DFT results

[G0W0 with spin-orbit coupling] monoclinic GaAlO3: calculated band gap = 6.21 eV; vs measured: GaAlO3 (alloy, R-3c): band gap 6.45 eV (film, XPS energy-loss onset)
[HSE] SrVTeO6 [P312]: calculated band gap = 3.00 eV
[HSE] BaTeSe2 [Pm]: calculated band gap = 0.00 eV
[r²SCAN] Rb2AlH2F3 [Cmmm]: calculated band gap = 5.01 eV
[HSE] Ca2BN [P21/c]: calculated band gap = 0.00 eV
[HSE] calcium pyroniobate (Ca2Nb2O7) [P-1]: calculated band gap = 5.74 eV; vs measured: Ca2Nb2O7 (phase not stated): band gap 4.3 eV (powder)
[r²SCAN+rVV10] KInSe2 [I-42d]: calculated band gap = 1.79 eV; vs measured: KInSe2 (C2/c): optical gap 2.71 eV (at an unstated temperature, from a Tauc plot of absorption, on a film)
[HSE] Be4TeO7 [F-43m]: calculated band gap = 3.53 eV
[r²SCAN+rVV10] Ho4BBr5 [C2/m] (remark: 4f levels left out): calculated band gap = 0.00 eV
[PBE0] Ba3Sc4O9 [R-3m]: calculated band gap = 5.71 eV
[HSE] CaSc2Se4 [Fd-3m]: calculated band gap = 2.62 eV
[r²SCAN+rVV10] BaNd2S4 [Pnma] (remark: 4f levels left out): calculated band gap = 1.94 eV
[HSE] scandium sesquioxide (Sc2O3) [R-3c]: calculated band gap = 6.04 eV; vs measured: Sc2O3 (cubic, Ia-3): band gap 6.0 eV
[HSE] bismuth manganese trioxide (BiMnO3) [C2/c]: calculated band gap = 0.38 eV; vs measured: band gap 0.9 eV (monoclinic distorted perovskite, powder, soft X-ray emission and absorption)
[r²SCAN+rVV10] AuAsS [P21]: calculated band gap = 0.30 eV
[r²SCAN+U] Ti2VO5 [P21/m]: calculated band gap = 0.51 eV
[r²SCAN] Ba2U2O7 [Imma]: calculated band gap = 1.38 eV
[DD-RSH-CAM with spin-orbit coupling] YAlCO [P63mc]: calculated band gap = 2.45 eV
[DD-RSH-CAM] PrVO4 [I41/amd] (remark: 4f levels left out): calculated band gap = 6.23 eV; vs measured: band gap 3.06 eV (optical absorption)
[r²SCAN] calcium pyrovanadate (Ca2V2O7) [P-1]: calculated band gap = 3.22 eV; vs measured: band gap 2.67 eV (powder, UV-visible absorption edge)
[an optimally tuned hybrid with spin-orbit coupling] LaOS [Cmce]: calculated band gap = 3.06 eV; vs measured: optical gap 2.56 eV (the onset of absorption within the sulphur pairs, at an unstated temperature, by diffuse reflectance, on a powder)
[r²SCAN+rVV10] ZnBiSb [P1]: calculated band gap = 0.00 eV
[HSE] Cs2Cu2TiSe4 [P42/mcm]: calculated band gap = 2.23 eV
[HSE] α-strontium monoaluminate: calculated band gap = 5.92 eV; vs measured: optical gap 6.5 eV (onset of fundamental absorption in VUV spectra)